DFT results

Compound; Symmetry; System; expt.; Method; Remark; Result
As2In3P; I-4m2; neutral missing As atom (VAs), (001)-oriented, in-plane biaxial strain of -1.5%, supercell size 30 atoms; -; revPBE; doubtful: the moment doesn't fit the electron count, so bands are partly filled on this k-mesh; calculated gap between filled and empty levels 0.000 eV
Na3Sb; Immm; -; Na3Sb (P63/mmc): volume = 29.48 Å³/atom (diffraction); PET-MAD-S 1.6 (machine-learned potential); -; volume 25.7 Å³/atom
N2SiZn; P3m1; neutral missing Si atom (VSi), 36-atom supercell, elemental reference states; -; PET-OMat-S (machine-learned potential); -; formation energy 4.99 eV
MoS6W2; -; neutral missing S atom (VS) (next to 2 Mo and 1 W) in a sheet, 27-atom supercell, elemental reference states; -; DFT-PBEsol; -; formation energy 3.01 eV
Al3GaN4; Pm-3m; neutral antisite N on the Al sublattice (NAl), 32-atom simulation cell; -; DFT-PBEsol; -; "mean outward shift of the defect site's first shell of neighbours 0.056 Å; largest shift of a host atom 0.224 Å"
Cu2O; Pn-3m; (111)-oriented surface, 9.9 Å thick; Cu2O (cuprite, Pn-3m): electron affinity = 3.2 eV; DFT-HSE06; -; electron affinity 3.88 eV
Pt3S2Se4; P3m1; Sb substituting for S (SbS) (site 1 of 2), sublattice concentration 1/8; -; DFT-PBEsol; -; density of states within about 0.4 eV of the Fermi level 0.229 states/eV per atom
Ca2O4Pb; Pbam; -; volume = 13.73 Å³/atom (diffraction); SevenNet-0 (machine-learned potential); -; volume 14.3 Å³/atom